Simulation summary

AlB2-type HfB2 in P6/mmm, +1% uniaxial strain along [1-100] by SOGGA => volume 9.8 Å³ per atom; vs experimental value: unstrained HfB2 (P6/mmm): volume = 9.90 Å³/atom (diffraction)
AgInZrSe3 in P21/m by r²SCAN => volume 25.6 Å³ per atom